Calculated properties

iron [Fm-3m, No. 225] was studied in DFT (PBEsol) (remark: doubtful), where its bulk modulus equals 320 GPa. As measured, Fe (Im-3m) has a bulk modulus of 160 GPa (approximate value).
RuAl2Co [Fm-3m, No. 225] was studied in DFT (PBEsol), where its volume equals 12.3 Å³/atom.
Zr3Nb2N5 [R-3m, No. 166] was studied in DFT (PBEsol), where its density of states within about 0.2 eV of the Fermi level equals 0.372 states/eV per atom.
Within DFT (PBEsol), Rb [Im-3m] is found to have a volume of 85.2 Å³/atom. In the lab, Rb (Im-3m) shows a volume of 88.23 Å³/atom (77 K, diffraction).